First-principles data

Formula & Symmetry & System & Theory & Remark & Result & measured \\
\hline
SnClF & P6$_{3}$/mmc, no. 194 & - & LDA & - & density 3.223 g/cm³; mean distance to the nearest neighbour 2.401 Å; lattice constant a 4.832 Å; lattice constant c 8.824 Å; mean distance from the Sn site to its 2 nearest neighbours 2.206 Å & - \\
titanium niobium vanadium nitride TiNbVN$_{3}$ & P$\bar{6}$m2, no. 187 & P$\bar{6}$m2 ordering, 14% unlike pairs & PET-OMat-S (machine-learned potential) & - & shear modulus (Hill average) 209.6 GPa; Young's modulus (Hill average) 509.8 GPa; highest zone-centre vibration of the computed cell 642.6 cm⁻¹; energy relative to the P3m1 order 1.092 meV/atom & - \\
CsRbPdBr5Cl & Imm2 & - & SevenNet-0 (machine-learned potential) & - & energy of formation -1.14 eV per atom & - \\
CaAgZn$_{2}$ intermetallic & Fm$\bar{3}$m, no. 225 & - & MACE-MPA-0 (machine-learned potential) & - & volume 19.8 Å³ per atom & - \\
Ru$_{4}$SbP & P4mm, no. 99 & - & rev-vdW-DF2 & doubtful: it includes the strain energy of another functional's geometry & energy of formation 0.05 eV per atom & - \\
gallium aluminum nitride Ga$_{3}$Al$_{2}$N$_{5}$ & I$\bar{4}$m2, no. 119 & - & PET-OMat-S (machine-learned potential) & - & volume 11.3 Å³ per atom & - \\
SiGe & Cm, no. 8 & [100] axis strained uniaxially by +3% & GFN1-xTB (tight binding) & - & energy relative to the unstrained cell 7.645 meV/atom; uniaxial stress, positive in tension 3.283 GPa & - \\
gallium aluminum nitride Ga$_{3}$AlN$_{4}$ & Cm, no. 8 & biaxially strained by +3% in the (001) plane & GGA-PBEsol & - & computed band gap 1.67 eV & Ga3AlN4 (alloy, P63mc): band gap = 3.95 eV (film, 106 nm, 300 K, spectroscopic ellipsometry) \\